Computed values

GaInPSb [No. 25], on the lattice of InGaAsSb
functional: HSE06 hybrid DFT
calculated direct band gap: 0.278 eV

NbAlSn$_2$O$_6$ [No. 25]
functional: HSE06 hybrid DFT
calculated E$_{gap}$: 2.1 eV

Lu2Pt2Al [Immm]
functional: HSE06 hybrid DFT
density of states within about 0.2 eV of the Fermi energy: 0.429 states/eV per atom

BiGaCdTe$_2$Se$_2$ [No. 5]
functional: SevenNet-l3i5 (machine-learned potential)
Debye temperature (elastic): 121.1 K

ZnHfSc$_2$N [No. 123], on the lattice of Sc2TiZnN
functional: GGA-PBEsol
calculated E$_{gap}$: 0.0 eV

MgTe [No. 216]
functional: r2SCAN meta-GGA
a: 6.465 angstrom
calculated density: 3.733 g/cc
mean nearest-neighbour distance: 2.800 angstrom
average distance d$_{avg}$ from Te to the 4 nearest atoms: 2.800 angstrom
expt.: a = 6.42 Å (zincblende); MgTe (wurtzite, P63mc): density 3.85 g/cm³

ZnHg$_2$SeTe$_2$ [No. 44], -2.4% uniaxial strain along [100]
functional: r2SCAN meta-GGA
a: 4.308 angstrom
length of lattice vector b: 4.451 angstrom
length of lattice vector c: 19.20 angstrom
calculated density: 7.221 g/cc
mean nearest-neighbour distance: 2.666 angstrom
shortest center-to-vertex distance in the Se coordination polyhedron: 2.512 angstrom

KSeO$_2$F [No. 11]
functional: SevenNet-0 (machine-learned potential)
remark: without LO-TO splitting
ω$_{max}$(Γ): 853 1/cm

W$_3$NbTa$_2$ [No. 65]
functional: HISS+SOC
calculated E$_{gap}$: 0.0 eV

Cu$_3$Ag$_2$Pt [No. 10]
functional: EAM (force field)
B$_0$: 120 GPa

Zn$_3$Hg$_2$MgS$_6$ [No. 156], at 1.5 GPa
functional: GW (G0W0@HSE06)
calculated E$_{gap}$: 2.2 eV

PbTlYI$_6$ [No. 149]
functional: BLYP
CBM effective mass: 2.86 m₀

Bi$_2$PbS$_4$ [No. 166]
functional: rev-vdW-DF2
enthalpy of formation: -0.6 eV atom⁻¹

CdI2-type SnSe$_2$
functional: HSE06+D3
lowest optical phonon frequency at Γ (imaginary shown as negative): 117.9 1/cm

Cd5Hg3S8 [P3m1], -3% biaxial strain in the (0001) plane
functional: HSE06 hybrid DFT
relative change in the (0001) interplanar spacing: 2.687 %

InSbS$_3$ [No. 36]
functional: HSE06+D3(BJ)
lowest optical phonon frequency at Γ (imaginary shown as negative): 34.84 1/cm

SnAlMg$_4$ [No. 123]
functional: r2SCAN meta-GGA
V/N: 25 Å³ per atom

GaY$_3$O$_6$ [No. 146]
functional: GGA-PBEsol
ε$_s$: 17

Ga$_2$Ba$_3$O$_6$ [No. 139]
functional: r²SCANh
calculated direct band gap: 2.762 eV

PtBaP$_2$ [No. 10]
functional: r2SCAN meta-GGA
remark: doubtful
intrinsic resistivity at 300 K: 65 uOhm cm

GeC [Imm2]
functional: GFN1-xTB (tight binding)
lowest optical phonon frequency at Γ (imaginary shown as negative): 148.2 1/cm

InHg$_2$AgSe$_4$ [No. 121]
functional: vdW-DF3-opt2
calculated E$_{gap}$: 0.0 eV

IrPtCu2 [P4mm]
functional: GGA-PBEsol
enthalpy of formation: 0.1 eV atom⁻¹

NaCl-type AlAs
functional: GGA-PBEsol
V/N: 18 Å³ per atom
expt.: AlAs (F-43m): volume 22.67 Å³/atom (diffraction)

In$_4$PAs$_3$ [No. 121]
functional: PET-OMAD-S (machine-learned potential)
enthalpy of formation: -0.2 eV atom⁻¹

Ti$_2$SnBa$_3$O$_9$ [No. 164]
functional: rigid-ion Morse (force field)
lowest optical phonon frequency at Γ (imaginary shown as negative): 116.6 1/cm

AlHf$_2$N [No. 12]
functional: HISS
calculated E$_{gap}$: 0.0 eV

InNbO4 [Pnc2]
functional: r2SCAN meta-GGA
calculated E$_{gap}$: 3.8 eV

NbTi$_3$C$_2$N$_2$ [No. 65]
functional: GFN1-xTB (tight binding)
B$_0$: 255 GPa

Al$_6$NP$_5$ [No. 25]
functional: PET-OMat-S (machine-learned potential)
Debye temperature (elastic): 563.0 K

GaCo$_2$LiS$_4$ [No. 121]
functional: HSE06 hybrid DFT
total magnetic moment per atom: 0.0 μ_B/atom

InCsO$_2$ [No. 166]
functional: GGA-PBEsol
lowest optical phonon frequency at Γ (imaginary shown as negative): 57.84 1/cm
mean electronic dielectric constant ε$_∞$: 4.633
average κ$_L$ at 300 K: 5.329 W m⁻¹ K⁻¹
lattice contribution to the thermal conductivity normal to the c axis at 300 K: 6.247 W m⁻¹ K⁻¹
κ$_L$,c(300 K): 3.491 W m⁻¹ K⁻¹
orientation-averaged phonon thermal conductivity at 300 K for isotopically pure material: 5.330 W m⁻¹ K⁻¹